CrNi9Cu2 [P4/mmm], neutral Ni_Cr center, 48-atom cell
functional: r2SCAN
remark: doubtful
net spin moment of the cell: 26.84 μB

Cs3IrH6(110) [Fm-3m], 9.5 Å film
functional: LDA
remark: doubtful: it includes the strain energy of another functional's geometry
surface energy: 0.38 J/m2

BaCa2Mg(110) [P4mm], 11.6 Å film
functional: r2SCAN
mean distance to the nearest neighbour: 3.520 Å
distance between the film's outermost nuclei: 9.364 Å
shortest distance between two atoms: 3.262 Å

In2TaNbO8 [P2]
functional: PBEsol
density: 7.231 g/cm³
mean distance to the nearest neighbour: 1.961 Å
lattice constant a: 4.845 Å
lattice constant b: 5.803 Å
lattice constant c: 5.159 Å
β of the conventional cell: 91.15 °

magnesium iodide [R-3m], freestanding sheet, 3 layers
functional: HISS
calculated band gap: 4.97 eV

zinc-blende SiGe, Au_Si center, 6.25% Au
functional: PBEsol
remark: doubtful: the moment doesn't fit the electron count, so bands are partly filled on this k-mesh
net spin moment of the cell: 0.696 μB
largest spin moment on one atom: 0.073 μB

La2Ni2In(100) [P4/mbm], 3.8 Å film
functional: r2SCAN
mean distance to the nearest neighbour: 2.519 Å
distance between the film's outermost nuclei: 3.023 Å
shortest distance between two atoms: 2.445 Å

Ti5Co3Al2(110) [P4/mmm], 4.0 Å film
functional: BEEF-vdW
work function: 4.18 eV

tetragonal SiS2 [I-42d]
functional: HSE06
lattice constant a: 5.593 Å
lattice constant c: 8.669 Å
experiment: a = 5.42, c = 8.718 Å (diffraction)

TiTaSi [P31m]
functional: r²SCAN+SOC
density of states within about 0.4 eV of the Fermi level: 0.750 states/eV per atom

Au4InSb [P2/c], Cd substituting for Au (site 1 of 2), 1 in 16
functional: SCAN+rVV10
remark: doubtful: it includes the strain energy of another functional's geometry
substitution energy: -0.14 eV

zirconium disulfide(001) [Fd-3m], 12.9 Å film
functional: rev-vdW-DF2
electron affinity: 5.46 eV

YScTe(100) [P4/nmm], 6.3 Å film
functional: r²SCAN+SOC
remark: doubtful: it includes the strain energy of another functional's geometry
surface energy: 0.92 J/m2

RhAuCu14 [Amm2]
functional: r²SCAN+SOC
density of states within about 0.4 eV of the Fermi level: 0.371 states/eV per atom

VSe5 [Cmcm]
functional: MS-B86bl
remark: doubtful: it includes the strain energy of another functional's geometry
formation energy: -0.32 eV/atom

Ta2NbW2Mo4 [C2/m]
functional: r2SCAN
density of states within about 0.2 eV of the Fermi level: 0.412 states/eV per atom

MgAlGaGeN4 [Ima2]
functional: PET-OMAD-S (machine-learned potential)
volume: 11.4 Å³/atom

CaScAu4 [P4/mmm], (110) surface, 10.1 Å film
functional: HSE06
work function: 3.62 eV

calcium metavanadate [C2/m], S_O center (site 1 of 3), 1 in 36
functional: WC
remark: doubtful: it includes the strain energy of another functional's geometry
substitution energy: 2.88 eV

HfTiTa2Ge2(100) [I4mm], 3.8 Å film
functional: mBEEF
work function: 3.95 eV

CoAl3 [P63/mmc], (0001) surface, 7.5 Å film
functional: HSE06
work function: 3.45 eV

Pb3SeTe2 [Immm], (001) surface, 20.1 Å film
functional: LDA
remark: doubtful: it includes the strain energy of another functional's geometry
surface energy: 0.48 J/m2

Ca2MoN3 [P-1], (100) surface, 9.8 Å film
functional: r2SCAN
ionization potential: 2.66 eV

Ca2CrTaO6 [C2/m]
functional: r2SCAN
remark: not the ground state
largest spin moment on one atom: 2.511 μB